[PET-OMat-S (machine-learned potential)] Bi2InSbTe6, neutral Sb-on-Te antisite (next to 1 Bi and 2 In) in a sheet, 20-atom cell, from the pure elements: ΔE_f = 1.02 eV
[vdW-DF-cx] L12 NbCo3 in Pm-3m, cubic, (111)-oriented surface, 10.3 Å thick film: E_vac − E_F = 4.61 eV
[PBE+D3(BJ)] rhombohedral WS2, sheet, thickness of 5 layers (remark: doubtful): valence band maximum below the vacuum level = 4.84 eV; vs experiment: WS2 (R3m): ionisation energy 5.74 eV (film, 1 layer)
[RPBE] Ge3SSeTe in Cm, monoclinic, (010)-oriented surface, 6.0 Å thick film: E_vac − E_CBM = 4.11 eV
[rev-vdW-DF2] 3R-MoTe2, sheet, thickness of 2 layers (remark: doubtful): valence band maximum below the vacuum level = 4.97 eV; vs experiment: MoTe2 (P63/mmc): ionisation energy 4.9 eV ((0001) face, photoemission)
[MEAM (force field)] B2 NiMn in Pm-3m: volume = 11.7 Å³/atom; vs experiment: volume 13.23 Å³/atom (diffraction)
[PW91] GaVC2 in P3m1, trigonal, mercury dopant on a gallium site (4-fold site), 1 of 8 replaced: average DOS within approximately ±0.4 eV of the Fermi level = 0.378 states/eV per atom
[PBE+D3(BJ)] BiScSTe2 in R3m, rhombohedral, neutral antisite tellurium on the bismuth sublattice (site 2 of 2), 30-site supercell, all Δμ = 0 relative to the elemental phases: ΔE_f = 0.90 eV
[PET-MAD-S 1.6+D3(BJ) (machine-learned potential)] ordered Si2.5Ge1.5C in C2, monoclinic, tin dopant on a germanium site (site 1 of 2), 1 of 9 replaced: energy of substitution = 0.40 eV
[DFT-PBEsol] PdPtTe2 in C2/m, monoclinic: average DOS within approximately ±0.2 eV of the Fermi level = 0.514 states/eV per atom
[PET-OMat-S (machine-learned potential)] RuNiGe2 in Pmn21, orthorhombic: volume = 14.5 Å³/atom
[DFT (LDA)] TaNbWVO8 in Pm, monoclinic: average distance from Nb to its 6 nearest neighbors = 2.034 angstrom, average distance from Ta to its 6 nearest neighbors = 2.009 angstrom
[PBE+D3] Al3PAs2 in I-4m2, tetragonal, (100)-oriented surface, 7.9 Å thick film (remark: doubtful: it includes the strain energy of another functional's geometry): surface energy per unit area = 0.93 J m⁻²
[DFT (LDA)] Sn2SiGeSe2S6, sheet (remark: doubtful: it includes the strain energy of another functional's geometry): mixing energy relative to isostructural Sn2SiGeSe8 and Sn2SiGeS8 sheets = 0.390 meV atom⁻¹
[DFT-r2SCAN] Te-I, (0001)-oriented surface, 6.0 Å thick film: valence band maximum below the vacuum level = 5.45 eV; vs experiment: Te (P3121): ionisation energy 4.9 eV (photoemission threshold)
[HSE06@PBE] InAlP2 in P-4m2: calculated largest gap near E_F = 2.259 eV, calculated occupied-unoccupied gap = 2.259 eV; vs experiment: Al0.5In0.5P (alloy, F-43m): smallest direct gap 2.69 eV (film, 5 K)
[DFT-PBEsol] SnIn in C2/m, (010) surface, 6.7 Å film (remark: doubtful): average DOS within approximately ±0.2 eV of the Fermi level = 0.509 states/eV per atom
[PET-OMat-S+D3(BJ) (machine-learned potential)] InGa2AlO6 in R3, rhombohedral, cadmium dopant on an indium site, 1 of 4 replaced: energy of substitution = 2.18 eV
[DFT-PBEsol] Pd2Au in Immm, orthorhombic, neutral antisite palladium on the gold sublattice, 27-atom host supercell (remark: doubtful): average DOS within approximately ±0.4 eV of the Fermi level = 1.131 states/eV per atom
[DFT-PBEsol] MoGeSi in C2/m, monoclinic (remark: without LO-TO splitting): top zone-centre optical mode = 396 cm⁻¹
[DFT-PBE] InPb4Te5 in I4/mmm, tetragonal: average DOS within approximately ±0.2 eV of the Fermi level = 0.160 states/eV per atom
[PET-OMat-S (machine-learned potential)] CoNi4 in C2/m, monoclinic, (001)-oriented surface, 10.5 Å thick film: surface energy per unit area = 2.43 J m⁻²
[DFT-PBEsol] TiNbAlC in P-3m1, (10-10) surface, 10.6 Å film: E_vac − E_F = 3.90 eV
[PET-OMat-S (machine-learned potential)] TlGaSeTe in P4/mbm, tetragonal: volume = 30.2 Å³/atom